Computed values

Task: estimate the PBEsol result for CsCl-type RuAl (+1% biaxial strain parallel to (111), zero out-of-plane strain).
Answer: lowest optical phonon at the zone centre (negative if imaginary) 305.5 cm⁻¹

Q: What does HSE03 give for sodium cobalt gallium oxide (Na<sub>2</sub>CoGaO<sub>4</sub>) [C2/m] (uniaxially strained by +0.8% along [010])?
A: The theoretical smallest direct gap is 4.145 eV.

Task: estimate the LDA result for indium gallium aluminum phosphide (In<sub>3</sub>Ga<sub>2</sub>AlP<sub>6</sub>) [Cm].
Answer: electron effective mass 0.12 electron masses

Task: estimate the PBEsol result for yttrium carbide (YC<sub>6</sub>) [P6<sub>3</sub>/mmc].
Answer: volume 10.1 Å³ per atom

Task: estimate the PBE result for a two-dimensional (2D) nanosheet of tantalum sulfide (TaS<sub>2</sub>) (+4% in-plane biaxial strain).
Answer: density of states within about 0.2 eV of the Fermi level 0.872 states/eV per atom, energy relative to the unstrained cell 47.83 meV/atom and mean in-plane stress, positive in tension 5.396 N/m

Q: What does PBEsol give for Nb2CPb [P63/mmc] (remark: without LO-TO splitting)?
A: The highest zone-center phonon is 645 cm⁻¹.

Task: estimate the PBE result for gallium scandium aluminum oxide (Ga<sub>2</sub>ScAlO<sub>6</sub>) [P4/mmm].
Answer: theoretical band gap 0.00 eV

Task: estimate the PBE result for LiFeF4 [I41/amd] (at 5 GPa) (remark: not the ground state).
Answer: change in volume -7.714 %

Q: What does HSE06@PBE give for Ge<sub>8</sub>SSe<sub>7</sub> [Pm]?
A: The theoretical smallest direct gap is 1.504 eV.

Task: estimate the PBEsol result for Cd2ZnSe3 [Imm2].
Answer: density 5.581 g/cm³, mean distance to the nearest neighbour 2.508 Å, lattice constant a 4.181 Å, lattice constant b 12.59 Å, lattice constant c 5.960 Å and mean distance from the Se site to its 4 nearest neighbours 2.573 Å

Q: What does PET-OMAD-S (machine-learned potential) give for Rh5B4 [P63/mmc] (-0.5% uniaxial strain along [11-20])?
A: The volume is 10.6 Å³ per atom.
Measurements on unstrained Rh5B4 (P63/mmc) find a volume of 10.72 Å³/atom (diffraction).

Task: estimate the PBE result for hafnium zirconium titanium selenide (HfZr<sub>2</sub>TiSe<sub>8</sub>) [P-4m2].
Answer: volume 23.5 Å³ per atom

Q: What does PET-MAD-S 1.6 (machine-learned potential) give for indium gallium aluminum arsenide (InGaAlAs<sub>3</sub>) [P3m1]?
A: The formation energy is -0.45 eV per atom.

Q: What does revTPSS give for cesium copper chloride (CsCu<sub>2</sub>Cl<sub>3</sub>) [Cmcm]?
A: The hole mass (harmonic mean over directions) is 3.513 m_e.

Q: What does PBEsol give for tin germanide (SnGe<sub>3</sub>) [R3m] (uniaxially strained by +2% along [0001])?
A: The density of states within about 0.2 eV of the Fermi level is 0.075 states/eV per atom, the energy relative to the unstrained cell is 3.353 meV/atom and the uniaxial stress, positive in tension is 2.142 GPa.

Q: What does PBE give for 2H-AlN (+0.75% (0001) biaxial strain)?
A: The lattice constant a is 3.152 Å, the lattice constant c is 4.995 Å, the density is 3.167 g/cm³, the mean distance to the nearest neighbour is 1.911 Å, the shortest distance from Al to its first shell of neighbours is 1.911 Å and the longest distance from Al to its first shell of neighbours is 1.916 Å.
In the lab, unstrained AlN (P63mc) shows a = 3.112, c = 4.98 Å. In the lab, unstrained AlN (hexagonal, P63mc) shows a density of 3.25 g/cm³ (293 K).